DFT results

Pd2ZrGa in Fm-3m by revPBE → cell volume per atom 17.1 A^3/atom
erbium ferrite orthoferrite by r2SCANh (remark: 4f levels left out) → calculated energy gap 3.07 eV; vs experiment: ErFeO3 (Pnma): band gap 2.1 eV (nanostructure)
L10 TiRh by BLYP → E_form -0.77 eV per atom; vs experiment: TiRh (phase not stated): formation enthalpy -143 kJ/mol, or -0.741 eV/atom (calorimetry at 1400 K, high-temperature mixing calorimetry)
PbVO2(SeO3)F in Pbca by r2SCAN0 → lattice constant a 8.116 Å, length of lattice vector b 12.953 Å, c-axis length 9.820 Å; vs experiment: a = 8.147, b = 13.026, c = 9.812 Å (293 K, diffraction, on the paper's own axes)
CsGdCdSe3 in Cmcm by vdW-DF2 → cell volume per atom 35.1 A^3/atom; vs experiment: volume 31.48 Å³/atom (153 K, diffraction)
Rb2ZrF6 (rubidium hexafluorozirconate) in P-3m1 by BEEF-vdW (remark: without LO-TO splitting) → highest optical phonon frequency at Γ 545 cm^-1
La2ZrS5 in Pnma by HSE06+D3 → lattice constant a 11.248 Å, length of lattice vector b 8.153 Å, c-axis length 7.266 Å; vs experiment: a = 11.478, b = 8.201, c = 7.38 Å (100 K, diffraction, on the paper's own axes)
A15 Nb3Au by SCAN → magnetic moment per atom 0.17 Bohr magnetons per atom